Computed values

crystal & space group & system & functional & result & experiment \\
\hline
PdNi3Ge2Si2 & Pm & - & DFT (PBE) & a-axis length 5.421 angstrom; b-axis lattice constant 3.436 angstrom; unit-cell parameter c 5.886 angstrom; density ρ 7.329 g/cc; average nearest-neighbour interatomic distance 2.354 angstrom; lattice angle β of the conventional cell 90.47 deg & - \\
ferrite (Fe) & - & - & DFT (PBE) & a-axis length 2.834 angstrom; density ρ 8.149 g/cc; average nearest-neighbour interatomic distance 2.454 angstrom & a = 2.867 Å (α, bcc), density 7.9 g/cm³ (α bcc) \\
tin copper telluride Sn2Cu5Te7 & C2 & - & DFT (PBEsol) & a-axis length 13.47 angstrom; b-axis lattice constant 6.019 angstrom; unit-cell parameter c 9.521 angstrom; density ρ 6.291 g/cc; average nearest-neighbour interatomic distance 2.571 angstrom; lattice angle β of the conventional cell 98.07 deg & a = 13.544, b = 6.044, c = 9.577 Å (powder X-ray diffraction, on the paper's own axes) \\
BaHgPb intermetallic & C2/m & (001) in-plane biaxial strain of +4.5% & r2SCAN meta-GGA & a-axis length 12.77 angstrom; b-axis lattice constant 5.568 angstrom; unit-cell parameter c 8.729 angstrom; density ρ 8.443 g/cc; average nearest-neighbour interatomic distance 3.229 angstrom; minimum first-shell coordination distance d_min of Pb 3.136 angstrom & - \\